DFT results

OFR2 run on Cs1 Li1 Na1 Sb1 [R3m] finished: volume = 36.8 Å³/atom
r2SCAN run on Cl5 Cs1 In4 [I4/m] finished: volume = 35.2 Å³/atom
r2SCAN run on As1 Sc4 Se3 [Cmmm], biaxial ε_∥ = +2%, (001) plane finished: volume = 21.0 Å³/atom
HSEsol+SOC run on IrPdCuGa [F-43m], -2% biaxial strain in the (001) plane finished: volume = 13.0 Å³/atom
PBEsol run on lead metaantimonate [C2/m] finished: volume = 15.3 Å³/atom; vs lab value: PbSb2O6 (P-31m): volume 14.49 Å³/atom (diffraction)
PET-OMAD-S (machine-learned potential) run on TiNb2Ru3 [P4/mmm] finished: volume = 15.0 Å³/atom
HSE06 run on Ni1 Ru1 Y2 Zn1 [Imm2], biaxial ε_∥ = -1%, (001) plane finished: volume = 18.9 Å³/atom
SCAN+rVV10 run on Ni1 Si4 Ti1 [P4/mmm], biaxial ε_∥ = +0.8%, (100) plane finished: volume = 14.6 Å³/atom
PET-OMat-S (machine-learned potential) run on strontium thioaluminate [Cccm] finished: volume = 24.1 Å³/atom
r2SCAN run on Al3 N2 P1 [I4̄m2] finished: volume = 13.2 Å³/atom
MACE-MPA-0 (machine-learned potential) run on Au2 Ge1 S4 Zn1 [I4̄2m] finished: volume = 21.8 Å³/atom
PET-OMat-S (machine-learned potential) run on niobium digermanide [I4/mmm] finished: volume = 16.7 Å³/atom
PET-OMat-S (machine-learned potential) run on ordered PbSe₀.₅Te₀.₅ [P4/nmm], biaxial ε_∥ = +1.6%, (001) plane finished: volume = 33.7 Å³/atom
HSE06+D3(BJ) run on TaPtS3Se [Pm] finished: volume = 18.2 Å³/atom
LDA run on B33 ZrNi [Cmcm] finished: volume = 15.6 Å³/atom; vs lab value: volume 16.65 Å³/atom (diffraction)
PET-OMat-S (machine-learned potential) run on SrLaAuSTe2 [Cmcm], +0.8% biaxial strain in the (001) plane finished: volume = 29.9 Å³/atom
r2SCAN run on Co1 In1 Mn2 [P4mm] finished: volume = 15.1 Å³/atom
MACE-MPA-0 (machine-learned potential) run on diyttrium tritelluride [Fddd] finished: volume = 36.1 Å³/atom
SCAN+rVV10 run on Hf3MoC2Si2 [P3m1] finished: volume = 14.4 Å³/atom
PBEsol run on Ba2 Pt1 Sb2 Zn1 [Amm2] finished: volume = 29.5 Å³/atom
r2SCAN+SOC run on YHfIn2 [P4/mmm] finished: volume = 23.9 Å³/atom
PET-OMAD-S (machine-learned potential) run on LaZnGe [P4/nmm] finished: volume = 22.7 Å³/atom
PET-MAD-S 1.6 (machine-learned potential) run on Ag2 Ge1 Pb1 S2 Se2 [C2] finished: volume = 24.5 Å³/atom
PBEsol run on As1 C2 Hf4 In1 [P6̄m2] finished: volume = 16.4 Å³/atom
r2SCAN run on Ga3AlAs4 [Pm] finished: volume = 22.8 Å³/atom
GFN1-xTB (tight binding) run on GeSi2 [Imma] finished: volume = 22.7 Å³/atom
HSE06 run on Ca3 S1 Si1 [Imma] finished: volume = 28.5 Å³/atom
PET-OMat-S+D3(BJ) (machine-learned potential) run on CaSnS3 [Pnma] finished: volume = 22.0 Å³/atom
BEEF-vdW run on β-moly disilicide, biaxial ε_∥ = +2.4%, (101̄0) plane finished: volume = 14.0 Å³/atom; vs lab value: unstrained MoSi2 (I4/mmm): volume 13.42 Å³/atom (diffraction)
HSE06 run on Mg2 Sb2 Sr1 [P3̄m1] finished: volume = 30.3 Å³/atom; vs lab value: volume 29.96 Å³/atom (diffraction)
LDA run on CsCl-type ScRu finished: volume = 15.4 Å³/atom; vs lab value: volume 16.43 Å³/atom (diffraction)
OFR2 run on Mg6Ti2NbPb3 [C2/m] finished: volume = 20.0 Å³/atom